Simulation summary

Calculations on Mg3Zn3S2Se4 (Cm) with HSEsol yield a theoretical minimum direct energy gap of 2.901 eV.

With r²SCAN+rVV10, we obtain for C8H12N4 (P-1) a theoretical minimum direct energy gap of 3.457 eV.

With HSE06, we obtain for ordered Hf0.5Zr0.5O2 (Cmmm) a theoretical minimum direct energy gap of 5.339 eV and a harmonic mean of the directional hole effective masses of 1.845 mₑ.

With HSE06, we obtain for alpha-MoO3 (Pnma) (+0.8% biaxial strain in the (010) plane) a theoretical minimum direct energy gap of 4.298 eV. In experiments on MoO3 (orthorhombic alpha-MoO3, Pnma), the smallest direct gap is 3.2 eV (nanostructure, diffuse reflectance spectroscopy).

With r2SCAN, we obtain for In3Ga4P6As (R3m) a theoretical minimum direct energy gap of 1.056 eV.

Calculations on Ag2HgGeS2Se2 (Fmm2) with evGW0@r²SCAN yield a theoretical minimum direct energy gap of 0.659 eV.

Calculations on Pd2TeSeO6 (Cm) with PBE0 yield a theoretical minimum direct energy gap of 3.436 eV.

Calculations on Cs4RbCuSb2 (R-3m) (under uniaxial strain of +2% in the [1-100] direction) with HSE06 yield a theoretical minimum direct energy gap of 1.489 eV, a strain energy of 0.320 meV atom⁻¹ and a uniaxial normal stress (compression negative) of 0.109 GPa.